Computed values

Ag2CdPbTe4 in I-42m, tetragonal was studied in optB88-vdW (remark: doubtful: it includes the strain energy of another functional's geometry), where its ΔEf equals -0.11 eV/atom.

Within vdW-DF-cx, Ni2CrS4 in I-42m, tetragonal is found to have an electronic density of states near the Fermi level (within about 0.4 eV) of 0.764 states/eV per atom.

YNi2Si2 in I4/mmm, tetragonal ((110) in-plane biaxial strain of -2%) was studied in hybrid DFT (HSE06) (remark: without LO-TO splitting), where its highest optical phonon frequency at Γ equals 417 cm^-1.

Ba2LaRuO6 in R-3, rhombohedral ((0001) in-plane biaxial strain of +0.75%) was studied in hybrid DFT (HSE06) (remark: not the ground state), where its highest spin moment of any atom equals 1.891 Bohr magnetons, its strain energy per atom equals 1.045 meV per atom and its avg. in-plane stress (+ = tension) equals 1.451 GPa. When unstrained Ba2LaRuO6 (P-1) is measured, the ordered moment is 1.96 μB (powder, for Ru, neutron diffraction).

Within PET-OMat-S (machine-learned potential), Co2TiSi2 in I4/mmm, tetragonal is found to have a Voigt–Reuss–Hill shear modulus of 74.61 GPa, a Hill Young's modulus EH of 195.9 GPa, an elastic constant C11 of 248.8 GPa, an elastic constant C12 of 135.7 GPa, an elastic constant C13 of 124.9 GPa and an elastic constant C33 of 302.0 GPa.

Within DFT-PBEsol, SrAgGa3 in I4mm, tetragonal is found to have a B0 of 61 GPa.

Within DFT-PBEsol, Al7As5Sb2 in I-4m2, tetragonal is found to have an elastic constant C13 of 49.69 GPa, an elastic constant C33 of 96.97 GPa, an elastic constant C44 of 45.51 GPa, a Poisson's ratio from the Hill-averaged bulk and shear moduli of 0.271, a hardness (Vickers, empirical estimate) of 5.393 GPa and a longitudinal sound velocity vl (polycrystalline) of 5.396 km s⁻¹.

Within rev-vdW-DF2, Al5N2As3 in Imm2, orthorhombic (remark: doubtful: it includes the strain energy of another functional's geometry) is found to have a ΔEf of -0.68 eV/atom.